Formula, Symmetry, Case, Theory, Remark, Result, experiment
BSe, P63mc, -, DFT-LDA, -, density of states within about 0.2 eV of the Fermi level 0.373 states/eV per atom; mean Fermi velocity 6.274 10⁵ m/s, -
ZnIrFeTi, No. 216, -, MACE-MPA-0 (machine-learned potential), without LO-TO splitting, top optical phonon 217 cm⁻¹, -
Mg3SnSe4, I-42m, -, HISS, -, calculated smallest direct gap 2.468 eV, -
Sn3SiGe4, No. 8, -, GFN1-xTB (tight binding), -, volume 27 Å³ per atom, -
Si6CSn2Ge3, C2, -, PET-OMAD-S (machine-learned potential), -, energy of formation 0.2 eV per atom, -
GaInAg2O4, No. 187, -, PET-MAD-S 1.6 (machine-learned potential), -, bulk modulus 134 GPa, -
In2Al2N2PAs, No. 25, -, r²SCAN, -, volume 18 Å³ per atom, -
PdPt5Ag2, P2/m, -, PET-OMAD-S (machine-learned potential), -, energy of formation 0.0 eV per atom, -
Ac2SH4, No. 166, -, TM, -, hole mass (harmonic mean over directions) 0.439 m_e, -
TaWTiC3, No. 44, -, SevenNet-l3i5 (machine-learned potential), -, volume 11 Å³ per atom, -
Cu3In2ScO6, C2/m, -, SG4, doubtful, hole mass (harmonic mean over directions) 2.780 m_e, -
Sr2Ba4Se3Te3, No. 2, -, r2SCAN+rVV10, -, hole mass (harmonic mean over directions) 0.473 m_e; energy of mixing from Ba2SeTe and Sr2SeTe in the R-3m structure 12.72 meV/atom, -
Co2TiTa3, No. 42, -, EAM (force field), -, volume 16 Å³ per atom, -
Al2InSc3N6, No. 47, -, PET-MAD-S 1.6 (machine-learned potential), -, volume 11 Å³ per atom, -
epsilon-InSe, -, "+1.5% uniaxial deformation along [11-20], cell otherwise fixed", RS-DDH, -, calculated smallest direct gap 1.085 eV, "unstrained InSe (P-6m2): band gap 1.31 eV (4 K, near-band-edge photoluminescence peak)"
In5Al2As5Sb2, R3m, -, PET-MAD-S 1.6 (machine-learned potential), -, bulk modulus 54 GPa, -